[DD-r2SCANH] Pb5SnS6 [P-3m1], on the lattice of Pb5SnSe6: calculated bandgap = 1.07 eV
[r2SCAN meta-GGA] CdS [R3m]: average volume per atom = 25.4 Å³/atom; vs expt.: CdS (F-43m): volume 24.81 Å³/atom (diffraction)